Computed values

Task: estimate the PET-OMat-S (machine-learned potential) result for NiSbTe4 (P2/m) (remark: without LO-TO splitting).
Answer: maximum zone-center phonon frequency (no LO-TO splitting) 187 cm^-1

Q: What does PET-OMat-S (machine-learned potential) give for hexagonal TiB$_{2}$ (#191) (lattice parameters set to HfB$_{2}$ values) (remark: without LO-TO splitting)?
A: The maximum zone-center phonon frequency (no LO-TO splitting) is 756 cm^-1.

As measured, TiMgO3 (R-3) has a highest zone-centre phonon of 714 cm⁻¹ (powder, 293 K, Raman spectroscopy).
Q: What does DFT-PBEsol give for rhombohedral TiMgO$_{3}$ (#160) (remark: without LO-TO splitting)?
A: The maximum zone-center phonon frequency (no LO-TO splitting) is 719 cm^-1.

Q: What does DFT-PBE give for trigonal BiInS$_{2}$ (#156) (remark: without LO-TO splitting)?
A: The maximum zone-center phonon frequency (no LO-TO splitting) is 288 cm^-1.

Q: What does CHGNet 0.3.0+D3(BJ) (machine-learned potential) give for a two-dimensional structure of Ga$_{2}$TeSe (remark: without LO-TO splitting)?
A: The maximum zone-center phonon frequency (no LO-TO splitting) is 212 cm^-1.

Q: What does BLYP give for rhombohedral ZrCaP$_{2}$ (#166) (remark: without LO-TO splitting)?
A: The maximum zone-center phonon frequency (no LO-TO splitting) is 316 cm^-1.

Task: estimate the DFT-PBE result for MoZrN2 (P-6m2) (remark: without LO-TO splitting).
Answer: maximum zone-center phonon frequency (no LO-TO splitting) 528 cm^-1

Task: estimate the PET-OMat-S (machine-learned potential) result for tetragonal Ni$_{3}$Co$_{3}$Mn$_{2}$ (#115) (remark: without LO-TO splitting).
Answer: maximum zone-center phonon frequency (no LO-TO splitting) 281 cm^-1

Q: What does DFT-PBEsol give for MgZnO2 (R-3m) (remark: without LO-TO splitting)?
A: The maximum zone-center phonon frequency (no LO-TO splitting) is 614 cm^-1.

Q: What does DFT-PBEsol give for monoclinic Si$_{3}$CO$_{8}$ (#5) (remark: without LO-TO splitting)?
A: The maximum zone-center phonon frequency (no LO-TO splitting) is 1175 cm^-1.

Task: estimate the GFN1-xTB (tight binding) result for orthorhombic SnSi$_{5}$ (#36) (remark: without LO-TO splitting).
Answer: maximum zone-center phonon frequency (no LO-TO splitting) 505 cm^-1

Q: What does DFT-r2SCAN give for orthorhombic NbAlO$_{4}$ (#60) ((001) in-plane biaxial strain of -2.4%) (remark: without LO-TO splitting)?
A: The maximum zone-center phonon frequency (no LO-TO splitting) is 890 cm^-1.

Q: What does DFT-PBE give for trigonal ZnSn$_{2}$Se$_{3}$ (#164) (remark: without LO-TO splitting)?
A: The maximum zone-center phonon frequency (no LO-TO splitting) is 156 cm^-1.

Measurements on PdS2 (Pbca) find a highest zone-centre phonon of 482 cm⁻¹ (film, 10 nm, polarized Raman).
Task: estimate the DFT-PBEsol result for pyrite-type PdS$_{2}$ (remark: without LO-TO splitting).
Answer: maximum zone-center phonon frequency (no LO-TO splitting) 432 cm^-1

In the lab, unstrained WS2 (P63/mmc) shows a highest zone-centre phonon of 438.3 cm⁻¹ (powder, 300 K, infrared reflectance).
Q: What does PBE+D3(BJ) give for 3R-WS$_{2}$ (#160) ((10$\bar{1}$0) in-plane biaxial strain of +1%) (remark: without LO-TO splitting)?
A: The maximum zone-center phonon frequency (no LO-TO splitting) is 429 cm^-1.

Q: What does PET-MAD-S 1.6 (machine-learned potential) give for orthorhombic CdSb$_{2}$ (#33) (remark: without LO-TO splitting)?
A: The maximum zone-center phonon frequency (no LO-TO splitting) is 181 cm^-1.

Task: estimate the DFT-PBEsol result for a two-dimensional structure of TaS$_{2}$ (remark: without LO-TO splitting).
Answer: maximum zone-center phonon frequency (no LO-TO splitting) 376 cm^-1

Task: estimate the PET-OMat-S (machine-learned potential) result for monoclinic PtCoGeSi (#4) (remark: without LO-TO splitting).
Answer: maximum zone-center phonon frequency (no LO-TO splitting) 374 cm^-1

Task: estimate the DFT-PBEsol result for hexagonal NbHfN$_{2}$ (#187) ([11$\bar{2}$0] axis strained uniaxially by +2%) (remark: without LO-TO splitting).
Answer: maximum zone-center phonon frequency (no LO-TO splitting) 644 cm^-1

Task: estimate the PET-MAD-S 1.6 (machine-learned potential) result for B2 ScMg (remark: without LO-TO splitting).
Answer: maximum zone-center phonon frequency (no LO-TO splitting) 274 cm^-1

Q: What does MACE-MPA-0 (machine-learned potential) give for ZrSnO4 (Cmmm) (remark: without LO-TO splitting)?
A: The maximum zone-center phonon frequency (no LO-TO splitting) is 711 cm^-1.

Task: estimate the DFT (LDA) result for cubic HgPt$_{3}$ (#221) ((111) in-plane biaxial strain of +0.8%) (remark: without LO-TO splitting).
Answer: maximum zone-center phonon frequency (no LO-TO splitting) 186 cm^-1

Q: What does PBE+D3(BJ) give for monoclinic Pt$_{2}$HfTe$_{6}$ (#12) (remark: without LO-TO splitting)?
A: The maximum zone-center phonon frequency (no LO-TO splitting) is 175 cm^-1.

Task: estimate the SevenNet-0 (machine-learned potential) result for anti-Ruddlesden-Popper Sr$_{4}$Sb$_{2}$O (remark: without LO-TO splitting).
Answer: maximum zone-center phonon frequency (no LO-TO splitting) 282 cm^-1